DFT results

We ran r²SCAN on C15 LaRu2 (Fd-3m) and found that its cell volume per atom is 18.9 A^3/atom. Experimentally, LaRu2 (Fd-3m) has a volume of 19.05 Å³/atom (diffraction).
When Sc3S4 (Cmmm) is calculated with r²SCAN, the cell volume per atom is 19.9 A^3/atom.